When SrPbZr2O6 (No. 121) (+3% (001) biaxial strain, out-of-plane dimension fixed) is calculated with DFT (PBEsol) (remark: without LO-TO splitting), the highest Γ-point phonon frequency is 748 cm-1.

We ran DFT (PBEsol) on LiAlSn2O6 (No. 146) (remark: without LO-TO splitting) and found that its highest Γ-point phonon frequency is 679 cm-1.

We ran SevenNet-l3i5 (machine-learned potential) on CuGaO2 (Cmmm) (remark: without LO-TO splitting) and found that its highest Γ-point phonon frequency is 554 cm-1. Measurements on CuGaO2 (rhombohedral delafossite, R-3m) find a highest zone-centre phonon of 729 cm⁻¹ (Raman spectroscopy).

When Sn2Si3 (Cm) (-1% biaxial strain in the (001) plane) is calculated with DFT (PBEsol) (remark: without LO-TO splitting), the highest Γ-point phonon frequency is 476 cm-1.

When MoTiN2 (No. 187) is calculated with DFT (PBE) (remark: without LO-TO splitting), the highest Γ-point phonon frequency is 585 cm-1.

When TaNbP2 (No. 44) ((010) in-plane biaxial strain of -2.4%) is calculated with DFT (PBE) (remark: without LO-TO splitting), the highest Γ-point phonon frequency is 405 cm-1.

When AgSnAs (No. 131) is calculated with DFT (PBEsol) (remark: without LO-TO splitting), the highest Γ-point phonon frequency is 279 cm-1.

We ran PET-OMat-S (machine-learned potential) on AlScGaN3 (No. 156) (remark: without LO-TO splitting) and found that its highest Γ-point phonon frequency is 680 cm-1.

We ran DFT (PBE) on ScInN2 (No. 166) (+2% (0001) biaxial strain, out-of-plane dimension fixed) (remark: without LO-TO splitting) and found that its highest Γ-point phonon frequency is 533 cm-1.

We ran DFT (PBEsol) on zinc-blende ZnS (F-43m) (remark: without LO-TO splitting) and found that its highest Γ-point phonon frequency is 282 cm-1. When it is measured, the highest zone-centre phonon is 277 cm⁻¹ (Raman scattering at room temperature).

We ran DFT (PBEsol) on GePdO2 (No. 123) (remark: without LO-TO splitting) and found that its highest Γ-point phonon frequency is 619 cm-1.

When HfTiGe2 (No. 166) is calculated with PET-OMat-S (machine-learned potential) (remark: without LO-TO splitting), the highest Γ-point phonon frequency is 271 cm-1.

We ran MACE-MPA-0 (machine-learned potential) on wurtzite InN ((11-20) in-plane biaxial strain of -1.5%) (remark: without LO-TO splitting) and found that its highest Γ-point phonon frequency is 558 cm-1. As measured, InN (F-43m) has a highest zone-centre phonon of 457 cm⁻¹ (film, Raman scattering).

We ran DFT (PBE) on CsRbI2 (No. 164) (in the unit cell of CsRbBr2) (remark: without LO-TO splitting) and found that its highest Γ-point phonon frequency is 103 cm-1.

When WMoS2Se2 (No. 187) ((0001) in-plane biaxial strain of -2.4%) is calculated with GFN1-xTB (tight binding) (remark: doubtful: it relaxed to a cell whose proportions differ from the given one's by over 8%; without LO-TO splitting), the highest Γ-point phonon frequency is 452 cm-1.

We ran Tersoff (force field) on GeSi5 (No. 51) (at 1.5 GPa) (remark: without LO-TO splitting) and found that its highest Γ-point phonon frequency is 542 cm-1.

When Co2AgCu (No. 187) is calculated with DFT (PBEsol) (remark: without LO-TO splitting), the highest Γ-point phonon frequency is 265 cm-1.

When HfSiC2 (Cm) is calculated with SevenNet-0 (machine-learned potential) (remark: without LO-TO splitting), the highest Γ-point phonon frequency is 760 cm-1.

We ran DFT (PBE) on SiGe (No. 164) (remark: without LO-TO splitting) and found that its highest Γ-point phonon frequency is 469 cm-1. When Si0.5Ge0.5 (diamond-type random alloy, Fd-3m) is measured, the highest zone-centre phonon is 490 cm⁻¹ (film, 300 K, Raman scattering).

We ran r2SCAN meta-GGA on Ga4PAs3 (No. 8) (remark: without LO-TO splitting) and found that its highest Γ-point phonon frequency is 348 cm-1.

When wurtzite BP (No. 186) ((0001) in-plane biaxial strain of -1%) is calculated with PET-OMat-S (machine-learned potential) (remark: without LO-TO splitting), the highest Γ-point phonon frequency is 817 cm-1. Experiment gives unstrained BP (zinc blende, F-43m) a highest zone-centre phonon of 794 cm⁻¹ (300 K, Raman scattering).

When WMoO6 (P4mm) (at 1.5 GPa) is calculated with DFT (PBE) (remark: without LO-TO splitting), the highest Γ-point phonon frequency is 995 cm-1.

We ran PET-MAD-S 1.6 (machine-learned potential) on HfSiO4 (I41/amd) (+3.6% uniaxial strain along [100]) (remark: without LO-TO splitting) and found that its highest Γ-point phonon frequency is 987 cm-1. Experiment gives unstrained HfSiO4 (I41/amd) a highest zone-centre phonon of 1022 cm⁻¹ (powder, Raman spectroscopy).

When WMoSi4 (Cmmm) (+1.5% biaxial strain in the (100) plane) is calculated with DFT-LDA (remark: without LO-TO splitting), the highest Γ-point phonon frequency is 425 cm-1.